Calculated properties

LDA predicts that GaAl2N3 (P3m1) has a directionally averaged hole effective mass (harmonic mean) of 0.712 mₑ.
PBEsol gives Cd4Pb4S7Se (No. 8) (+2.4% strain applied along the [001] axis) a maximum first-shell Pb–neighbour separation r_max of 3.378 angstrom and a mean ε_trans of -0.578 %.
WC predicts that a two-dimensional (2D) nanosheet of aurous bromide has a computed energy gap of 1.88 eV.
r2SCAN+rVV10 predicts that Sn6GePb9 (No. 160) has a DOS within ~0.4 eV of E_F of 0.244 states/eV per atom.
HSE06@PBE gives HfMgAs2 (No. 122) a computed direct gap E_g,dir of 2.410 eV.
r²SCAN gives Sr2PdAu3Ge4 (Ibam) (Ibam order with 25% unlike pairs) a computed energy gap of 0.00 eV.
PBE gives Zr3MoSi4 (Pm) a mean bond length between the Zr site and its 7 nearest neighbours of 2.758 angstrom.
CHGNet 0.3.0 (machine-learned potential) predicts that Pd2BaP2 (No. 123) (P = 2 GPa) has a frequency of the lowest Γ-point optical mode (negative values denote imaginary frequencies) of -95.16 1/cm.
PET-OMAD-S+D3(BJ) (machine-learned potential) gives LiCuO2 (C2/m) (at 5 GPa) (remark: without LO-TO splitting) a highest Γ-point phonon frequency of 656 1/cm.
GFN1-xTB (tight binding) predicts that B20 cobalt monosilicide (No. 198) ((001) biaxial strain, ε_∥ = +1%, ε_⊥ = 0) (remark: without LO-TO splitting) has a highest Γ-point phonon frequency of 394 1/cm. Experimentally, unstrained CoSi (P213) has a highest zone-centre phonon of 420 cm⁻¹ (single crystal, infrared reflectivity).
PBEsol predicts that SnGeSi2O8 (No. 119) has a mean atomic volume of 10.0 Å3/atom.
r2SCAN+rVV10 predicts that FePSe3 (No. 148) has a mean atomic volume of 20.0 Å3/atom. In the lab, FePSe3 (R3) shows a volume of 22.43 Å³/atom (diffraction).
PET-OMAD-S (machine-learned potential) predicts that CCOC (No. 139) (+1% (001) biaxial strain) has a mean atomic volume of 15.7 Å3/atom. In experiments on unstrained Ca2CuO2Cl2 (I4/mmm), the volume is 15.99 Å³/atom (diffraction).
PBEsol gives Cu2CdTiS4 (I-42m) (-2.25% biaxial strain in the (110) plane) a frequency of the lowest Γ-point optical mode (negative values denote imaginary frequencies) of 51.30 1/cm.
SevenNet-0 (machine-learned potential) gives Sn2SSeTe2 (No. 8) (remark: doubtful: it includes the strain energy of another functional's geometry) an enthalpy of formation of -0.16 eV/atom.
PBE gives Ni9PtFe2 (No. 123) (+3% (001) biaxial strain) a magnetic moment of 0.94 μ_B/atom.
PET-OMat-S (machine-learned potential) gives Al2Nb3Ti3C4 (No. 156) a mean atomic volume of 13.3 Å3/atom.
PBEsol gives rutile titanium(IV) oxide (No. 136) (-3% (001) biaxial strain) a lattice parameter along the a axis of 4.456 angstrom, a lattice parameter c of 3.009 angstrom, a mass per unit volume of 4.440 g/cm³, an average nearest-neighbor distance ⟨d_NN⟩ of 1.916 angstrom, a distance from oxygen to the closest atom in its first coordination shell of 1.916 angstrom and a maximum first-shell O–neighbour separation r_max of 1.947 angstrom. Experiment gives unstrained TiO2 (rutile, P42/mnm) a = 4.596, c = 2.96 Å (powder, 295 K, Guinier X-ray diffraction) and a density of 4.26 g/cm³ (specific gravity).
PW91 gives AlAg (No. 187) (-0.8% (0001) biaxial strain) a mean atomic volume of 17.0 Å3/atom. When unstrained AlAg (R-3m) is measured, the volume is 17.18 Å³/atom (diffraction).
PBEsol predicts that potassium metaarsenite (No. 57) (-2% (100) biaxial strain) has a mean atomic volume of 17.4 Å3/atom. In the lab, unstrained KAsO2 (Pbcm) shows a volume of 18.03 Å³/atom (diffraction).
PBE gives a two-dimensional (2D) nanosheet of zinc indate a DOS within ~0.2 eV of E_F of 0.182 states/eV per atom.
r²SCAN gives Cr2Ca2O5 (No. 55) (-2% (001) biaxial strain) (remark: not the ground state; doubtful) a strain energy E_s of 6.436 meV per atom.
PBE gives MnO2 (Fd-3m) a mean atomic volume of 11.2 Å3/atom. Experimentally, MnO2 (P42/mnm) has a volume of 9.26 Å³/atom (diffraction).
PBEsol predicts that Al3Hf4 (No. 191) has an enthalpy of formation of -0.40 eV/atom.